First-principles data

formula; space group; case; functional; remark; result; experimental value
NaGeAs; P3m1; -; SCAN+rVV10; -; effective mass of electrons 0.23 m_0; -
NbMn; Pm-3m; -; PET-OMat-S (machine-learned potential); -; "shear modulus (VRH average) 87.71 GPa; polycrystalline Young's modulus (Hill) 230.7 GPa; elastic stiffness coefficient c11 384.6 GPa; elastic stiffness coefficient c12 119.2 GPa; elastic stiffness coefficient c44 66.09 GPa; Voigt-Reuss-Hill Poisson ratio ν_VRH 0.315"; -
ordered CdAs0.75P1.25; P2; -; DFT-PBEsol; -; effective mass of electrons 0.26 m_0; -
Ca3NF3; P21/m; -; DFT-PBEsol; -; elastic Debye temperature θ_D 480.0 K; -
Mg4IrCu; I422; -; DFT (r2SCAN); -; formation energy per atom -0.28 eV per atom; -
NbTa2C2; R-3m; -; RPA@r²SCAN; -; formation energy per atom -0.70 eV per atom; -
LaHg3Al; I4mm; -1% (001) biaxial strain; DFT (r2SCAN); without LO-TO splitting; highest Γ-point phonon frequency 298 1/cm; -
SiC (carborundum); Amm2; -; PET-OMat-S (machine-learned potential); -; V/N 11.0 A^3/atom; SiC (R3m): volume 10.33 Å³/atom (diffraction)
ScInAlN3; P3m1; at a pressure of 8 GPa; DFT (LDA); -; V/N 10.1 A^3/atom; -
MnNi2Pt9; P-3m1; -; DFT-PBEsol; -; magnetic moment per atom 0.52 μB/atom; -
CoPd3; I4/mmm; -; DFT-PBEsol; without LO-TO splitting; highest Γ-point phonon frequency 233 1/cm; -
Rb4BeP2; R-3m; -; DFT (r2SCAN); -; formation energy per atom -0.49 eV per atom; -
Rb2LiAlF6; P-3m1; -2% biaxial strain in the (11-20) plane; PET-MAD-S 1.6 (machine-learned potential); -; V/N 14.1 A^3/atom; -
ordered Mg0.6Zn0.4S0.6Se0.4; R3m; at a pressure of 3 GPa; DFT (r2SCAN); -; volume change -4.344 %; -
Ta2NbSe6H3; Cm; -; rVV10; -; compression modulus 53 GPa; -
TaCu3; Pm-3m; cell parameters taken from TaCo3; DFT-PBEsol; -; "DOS near E_F (about ±0.2 eV) 1.359 states/eV per atom; average band velocity magnitude at E_F 2.534 10⁵ m/s"; -